First-principles data

| formula | symmetry | system | method | remark | result | measured |
|---|---|---|---|---|---|---|
| S2 Sn1 Te2 W1 | C2 | - | r2SCAN meta-GGA | doubtful | mean electron mass 0.99 m_e | - |
| Cl1 Cs2 I3 Sr1 | Immm | - | DFT (PBEsol) | doubtful | hole mass (harmonic mean over directions) 1.657 m_e | - |
| ordered ZnSe0.125Te0.875 | P-4m2 | - | Stillinger-Weber (force field) | - | lowest optical phonon at the zone centre (negative if imaginary) 57.80 cm⁻¹ | - |
| half-Heusler ScPdBi | - | - | RPA@r2SCAN | - | energy of formation -0.91 eV/atom | - |
| As1 B1 Si2 | I-42d | (100) in-plane biaxial strain of +1%, no out-of-plane cell relaxation | SOGGA | - | lowest optical phonon at the zone centre (negative if imaginary) 140.8 cm⁻¹ | - |
| Ge1 Hf1 Ti1 | I4/mmm | - | MS-PBEl | - | density of states within about 0.2 eV of the Fermi level 0.857 states/eV per atom | - |
| Ag1 Ba2 Cu1 | P4/mmm | - | r2SCAN meta-GGA | - | volume 32.0 Å³/atom | - |
| Sb2 Se1 Te2 | C2/m | - | PBEsol+D3(BJ) | - | volume 28.2 Å³/atom | Sb2 Se1 Te2 (R-3m): volume 30.32 Å³/atom (302 K, diffraction) |